DFT results

Task: estimate the DFT-LDA result for CaZrO3 in P3m1, trigonal (+1% isotropic strain within the (0001) plane).
Answer: length of lattice vector a 3.561 angstrom, unit-cell parameter c 5.534 angstrom, theoretical density 4.900 g/cc, nearest-neighbor distance averaged over all atoms 2.127 angstrom, shortest O nearest-neighbour distance 1.972 angstrom and longest O bond length in the first coordination shell 2.581 angstrom
As measured, unstrained CaZrO3 (perovskite type, Pnma) has a density of 4.621 g/cm³ (X-ray cell volume).

Task: estimate the GGA-PBEsol result for La4Y2O9 in R3, rhombohedral.
Answer: length of lattice vector a 6.620 angstrom, unit-cell parameter c 17.88 angstrom, theoretical density 6.442 g/cc, nearest-neighbor distance averaged over all atoms 2.326 angstrom, shortest Y nearest-neighbour distance 2.218 angstrom and longest Y bond length in the first coordination shell 2.248 angstrom

Task: estimate the GGA-PBEsol result for TiRu2Al in P4/mmm, tetragonal (uniaxial strain ε = +3% along [001]).
Answer: length of lattice vector a 2.996 angstrom, unit-cell parameter c 6.177 angstrom, theoretical density 8.298 g/cc, nearest-neighbor distance averaged over all atoms 2.620 angstrom, shortest Ti nearest-neighbour distance 2.625 angstrom and longest Ti bond length in the first coordination shell 2.625 angstrom

Q: What does GGA-PBEsol give for ScTaPd6 in P4/mmm, tetragonal (uniaxial strain ε = -3% along [110])?
A: The length of lattice vector a is 3.869 angstrom, the unit-cell parameter c is 7.967 angstrom, the theoretical density is 12.04 g/cc, the nearest-neighbor distance averaged over all atoms is 2.689 angstrom, the shortest Ta nearest-neighbour distance is 2.689 angstrom and the longest Ta bond length in the first coordination shell is 2.782 angstrom.

Task: estimate the GGA-PBE result for Ta4WTiC6 in P3m1.
Answer: length of lattice vector a 3.139 angstrom, unit-cell parameter c 15.36 angstrom, theoretical density 13.03 g/cc and nearest-neighbor distance averaged over all atoms 2.211 angstrom

Task: estimate the GGA-PBEsol result for Ta3Ir2Co6Al in Cm (at 6 GPa).
Answer: length of lattice vector a 8.091 angstrom, unit cell dimension b 4.917 angstrom, unit-cell parameter c 8.146 angstrom, theoretical density 14.28 g/cc, nearest-neighbor distance averaged over all atoms 2.389 angstrom and shortest Ta nearest-neighbour distance 2.465 angstrom

Q: What does DFT-LDA give for Sr2ZrSnO6 in P4/mmm, tetragonal (P = 4 GPa)?
A: The length of lattice vector a is 5.694 angstrom, the unit-cell parameter c is 4.054 angstrom, the theoretical density is 6.080 g/cc, the nearest-neighbor distance averaged over all atoms is 2.177 angstrom and the mean Zr-site bond distance (CN = 6) is 2.027 angstrom.

Task: estimate the GGA-PBE result for PdNiSi2 in Pmn2_1, orthorhombic.
Answer: length of lattice vector a 3.407 angstrom, unit cell dimension b 5.436 angstrom, unit-cell parameter c 5.921 angstrom, theoretical density 6.701 g/cc and nearest-neighbor distance averaged over all atoms 2.357 angstrom

Task: estimate the GGA-PBE result for Ba7Cr2Al2Ge9 in Fmm2, orthorhombic.
Answer: length of lattice vector a 10.36 angstrom, unit cell dimension b 26.26 angstrom and unit-cell parameter c 8.671 angstrom

Task: estimate the GGA-PBEsol result for CuAu-ordered GaAs0.5Sb0.5 in P-4m2, tetragonal.
Answer: length of lattice vector a 4.167 angstrom, unit-cell parameter c 5.889 angstrom, theoretical density 5.458 g/cc and nearest-neighbor distance averaged over all atoms 2.523 angstrom

Q: What does GGA-PBE give for Sc4Rh3Pd6Ni3 in P-6m2?
A: The length of lattice vector a is 5.581 angstrom and the unit-cell parameter c is 8.997 angstrom.

Task: estimate the GGA-PBEsol result for ordered Ge0.5Si2.5N4 in I-4, tetragonal.
Answer: length of lattice vector a 6.501 angstrom, unit-cell parameter c 6.548 angstrom, theoretical density 3.901 g/cc and nearest-neighbor distance averaged over all atoms 1.750 angstrom

Task: estimate the GGA-PBEsol result for Li4PCl in R-3m, rhombohedral.
Answer: length of lattice vector a 4.206 angstrom, unit-cell parameter c 21.16 angstrom, theoretical density 1.447 g/cc, nearest-neighbor distance averaged over all atoms 2.445 angstrom, shortest P nearest-neighbour distance 2.348 angstrom and longest P bond length in the first coordination shell 2.465 angstrom

Q: What does r²SCAN give for SrGe6N8 in Imm2, orthorhombic?
A: The length of lattice vector a is 8.282 angstrom, the unit cell dimension b is 9.705 angstrom, the unit-cell parameter c is 5.085 angstrom, the theoretical density is 5.163 g/cc and the nearest-neighbor distance averaged over all atoms is 1.884 angstrom.

Q: What does PBE+D3(BJ) give for WMoSe3Te in Imm2, orthorhombic?
A: The length of lattice vector a is 3.336 angstrom, the unit cell dimension b is 26.11 angstrom, the unit-cell parameter c is 5.767 angstrom, the theoretical density is 8.518 g/cc and the nearest-neighbor distance averaged over all atoms is 2.564 angstrom.

Task: estimate the GGA-PBEsol result for GeTaCSn in P3m1, trigonal (P = 2 GPa).
Answer: length of lattice vector a 3.368 angstrom, unit-cell parameter c 22.71 angstrom, theoretical density 8.580 g/cc, nearest-neighbor distance averaged over all atoms 2.287 angstrom, shortest Ge nearest-neighbour distance 2.628 angstrom and longest Ge bond length in the first coordination shell 3.368 angstrom

Q: What does GGA-PBEsol give for NiCuSe2S2 in P2/m (+1.5% uniaxial strain along [001])?
A: The length of lattice vector a is 4.762 angstrom, the unit cell dimension b is 3.619 angstrom, the unit-cell parameter c is 5.834 angstrom, the theoretical density is 5.686 g/cc, the nearest-neighbor distance averaged over all atoms is 2.299 angstrom and the shortest S nearest-neighbour distance is 2.103 angstrom.

Task: estimate the GGA-PBE result for Si2N2O in Cmc21 (+2% uniaxial strain along [010]).
Answer: length of lattice vector a 8.918 angstrom, unit cell dimension b 5.659 angstrom, unit-cell parameter c 4.887 angstrom, theoretical density 2.698 g/cc, nearest-neighbor distance averaged over all atoms 1.677 angstrom and shortest Si nearest-neighbour distance 1.639 angstrom
As measured, Si2N2O (Cmc21) has a = 8.871, b = 5.491, c = 4.85 Å (diffraction, on the paper's own axes). As measured, unstrained Si2N2O (Cmc21) has a density of 2.8 g/cm³ (theoretical (fully dense) density).

Q: What does PBE+D3(BJ) give for WMo3S3Se5 in P3m1 (+1.5% biaxial strain in the (0001) plane)?
A: The length of lattice vector a is 3.278 angstrom, the unit-cell parameter c is 24.84 angstrom, the theoretical density is 6.918 g/cc, the nearest-neighbor distance averaged over all atoms is 2.477 angstrom, the shortest Se nearest-neighbour distance is 2.526 angstrom and the longest Se bond length in the first coordination shell is 2.544 angstrom.

Q: What does GGA-PBEsol give for Nb4Hf4CN7 in Amm2, orthorhombic (P = 5 GPa)?
A: The length of lattice vector a is 4.433 angstrom, the unit cell dimension b is 8.848 angstrom, the unit-cell parameter c is 8.862 angstrom, the theoretical density is 11.42 g/cc, the nearest-neighbor distance averaged over all atoms is 2.179 angstrom and the mean Nb-site bond distance (CN = 6) is 2.220 angstrom.

Task: estimate the GGA-PBEsol result for Sr2SnTiO6 in Pmm2, orthorhombic.
Answer: length of lattice vector a 3.987 angstrom, unit cell dimension b 7.931 angstrom, unit-cell parameter c 4.012 angstrom, theoretical density 5.731 g/cc and nearest-neighbor distance averaged over all atoms 2.095 angstrom

Task: estimate the GGA-PBEsol result for AlVSe4 in I-4.
Answer: length of lattice vector a 5.452 angstrom, unit-cell parameter c 10.14 angstrom, theoretical density 4.340 g/cc, nearest-neighbor distance averaged over all atoms 2.302 angstrom, shortest Se nearest-neighbour distance 2.281 angstrom and longest Se bond length in the first coordination shell 2.410 angstrom

Task: estimate the rev-vdW-DF2 result for SnReSe4 in P2/m, monoclinic (P = 0.5 GPa).
Answer: length of lattice vector a 5.616 angstrom, unit cell dimension b 3.471 angstrom, unit-cell parameter c 6.995 angstrom, theoretical density 7.582 g/cc, nearest-neighbor distance averaged over all atoms 2.551 angstrom and shortest Re nearest-neighbour distance 2.483 angstrom

Task: estimate the GGA-PBE result for V4AlS8 in F-43m.
Answer: length of lattice vector a 9.714 angstrom, theoretical density 3.530 g/cc and nearest-neighbor distance averaged over all atoms 2.292 angstrom
Measurements on it find a = 9.656 Å (X-ray powder diffraction).